Compound & Space group & Case & Theory & Result & lab value \\
\hline
Ge3STe2 & No. 1 & - & HSE & theoretical largest gap near E_F 0.698 eV; theoretical ε(lowest unoccupied) − ε(highest occupied) 0.698 eV & - \\
α-TeO2 & P41212 & Mo substituting for Te, 25% Mo & mBJ & theoretical largest gap near E_F 1.153 eV; theoretical ε(lowest unoccupied) − ε(highest occupied) 1.153 eV & undoped TeO2 (α, P41212): optical gap 3.75 eV \\
MgAg2GeS4 & No. 31 & Sn(Ge), 1/4 substitution & r²SCAN0 & theoretical largest gap near E_F 3.150 eV; theoretical ε(lowest unoccupied) − ε(highest occupied) 3.150 eV & - \\
Be2CuGaSe4 & I-42m & - & HSE & theoretical largest gap near E_F 2.816 eV; theoretical ε(lowest unoccupied) − ε(highest occupied) 2.816 eV & - \\
ordered Mg0.75Zn0.25O & No. 160 & Ag(Mg) (site 2 of 6), 5.56% Ag substitution & HSE & theoretical largest gap near E_F 2.352 eV; theoretical ε(lowest unoccupied) − ε(highest occupied) 1.520 eV; net spin magnetisation per cell 1 μB; max. atomic spin moment m_s 0.410 μB & - \\
strontium aluminum niobate & No. 87 & - & HISS+SOC & theoretical largest gap near E_F 5.310 eV; theoretical ε(lowest unoccupied) − ε(highest occupied) 5.310 eV & - \\
InGa5TeSe5 & - & neutral In-on-Ga antisite (site 1 of 5) in a sheet, 36-atom cell & GGA-PBEsol & theoretical largest gap near E_F 1.466 eV; theoretical ε(lowest unoccupied) − ε(highest occupied) 1.466 eV & - \\
strontium orthostannate & No. 138 & Re(Sr), 1/8 substitution & HSE & theoretical largest gap near E_F 1.686 eV; theoretical ε(lowest unoccupied) − ε(highest occupied) 1.686 eV; net spin magnetisation per cell 3 μB & undoped Sr2SnO4 (Cmce): optical gap 4.6 eV (roughly, at an unstated temperature, by optical absorption) \\